Calculated properties

Calculations on NiPd (#166) (-0.75% biaxial strain in the (0001) plane) with CHGNet 0.3.0 (machine-learned potential) yield a mean atomic volume of 13.3 Å^3/atom. With Stillinger-Weber (force field), we obtain for CdHg2Se3 (C222) (remark: without LO-TO splitting) a highest phonon wavenumber at q = 0 (without LO–TO splitting) of 238 cm^-1. Experiment gives LiBr (Fm-3m) a highest zone-centre phonon of 170 cm⁻¹ (film, far-infrared transmission). Calculations on rock-salt lithium bromide (#225) (+1.8% shear strain between [001] and [110]) with PET-OMat-S (machine-learned potential) (remark: without LO-TO splitting) yield a highest phonon wavenumber at q = 0 (without LO–TO splitting) of 144 cm^-1. With PBE+D3, we obtain for Sn$_3$Ge$_3$N$_8$ (#146) a ΔH$_f$ of 0.13 eV/atom. With SCAN, we obtain for Cr$_4$Na$_4$PAs$_3$ (#25) (+2.4% uniaxial strain along [001]) a DOS within ~0.4 eV of E$_F$ of 0.426 states/eV per atom, a spin polarization near the Fermi level of 4.84 % and a largest local spin magnetic moment μ$_{spin}$ of 2.909 μ_B. With PET-OMAD-S (machine-learned potential), we obtain for PbSn$_2$Si (#156) a ΔH$_f$ of 0.20 eV/atom. With SevenNet-l3i5 (machine-learned potential), we obtain for W$_2$MgCdO$_8$ (#3) a Hill-averaged shear modulus G$_H$ of 48.26 GPa, a Young's modulus E in the Hill approximation of 128.0 GPa, a ν (Hill average) of 0.326, a longitudinal acoustic velocity (polycrystalline average) of 5.138 km/s, a polycrystalline transverse sound velocity of 2.612 km/s and a θ$_D$ from the mean sound velocity of 376.8 K. Calculations on Ni$_3$Fe$_5$ (#21) (-1% biaxial strain in the (001) plane) with SevenNet-0 (machine-learned potential) yield a mean atomic volume of 11.2 Å^3/atom.